Computed values

When YTiSi (space group F-43m) is calculated with DFT-r2SCAN, the formation energy is -0.4 eV/atom.
We ran diffusion Monte Carlo on cohesion (with LDA's fixed nodes, against r2SCAN+rVV10) on Al2 Mg3 Se6 (space group R$\bar{3}$m) and found that its correction by diffusion Monte Carlo to the cohesive energy is -0.10 eV per atom.
We ran r2SCAN+U on Ba1 Co1 O2 (space group P3$_{1}$21) and found that its largest atomic moment is 2.38 μB, its magnetisation is 0.00 T and its lead of parallel spins over the best other order is -74 meV per magnetic atom.
We ran r2SCAN+U on sodium iron trifluoride (NaFeF$_{3}$) (space group Cmcm) and found that its volume is 12 Å³/atom. Experiment gives it a volume of 11.95 Å³/atom (300 K, diffraction).
We ran DFT-r2SCAN on the (10-10) surface of Zr2GaN (space group P63/mmc) and found that its work function is 3.6 eV.
When Ca5Ga3 (space group I4/mcm) is calculated with DFT-r2SCAN, the formation energy is -0.4 eV/atom.
When Fe1 La3 O6 (space group Cmc2$_{1}$) is calculated with DFT-HSE06, the largest atomic moment is 3.76 μB, the magnetisation is 0.37 T and the lead of parallel spins over the best other order is 0.0 meV per magnetic atom.
When Co1 Ge1 Mg1 (space group P4/nmm) is calculated with DFT-PBEsol, the shear modulus is 50 GPa and the Young's modulus is 128 GPa.
When B2 ScIr (space group Pm-3m) is calculated with DFT-r2SCAN, the bulk modulus is 181 GPa.
We ran r2SCAN+U on Co1 K4 Mo3 O12 (space group P$\bar{1}$) and found that its volume is 18 Å³/atom.
We ran DFT-r2SCAN on Ag2B2Se3S (space group C2) and found that its electronic permittivity by r2SCAN is 7.86.
We ran DFT-r2SCAN on a Mo1 Ni1 P8(11$\bar{2}$0) slab (space group P$\bar{3}$1c) (non-spin-polarized) and found that its surface energy is 1.1 J/m2.